Simulation summary

Crystal	Space group	System	Method	Remark	Result	expt.
As3AuO6	P2/m, monoclinic	-	SevenNet-l3i5+D3(BJ) (machine-learned potential)	doubtful: it relaxed to a cell whose proportions differ from the given one's by over 8%	energy of formation -0.69 eV per atom	-
CaCdAs	C2/m	-	PBEsol	doubtful	hole mass (harmonic mean over directions) 0.528 m_e	-
RuSiZr	Pnma, orthorhombic	uniaxial strain ε = -2.4% along [001]	SevenNet-0 (machine-learned potential)	-	volume 16.4 Å³ per atom	unstrained RuSiZr (P-62m): volume = 15.78 Å³/atom (diffraction)
Al3Cu12Ti	Fmm2, orthorhombic	-	r2SCAN	-	longest distance from Cu to its first shell of neighbours 2.652 Å	-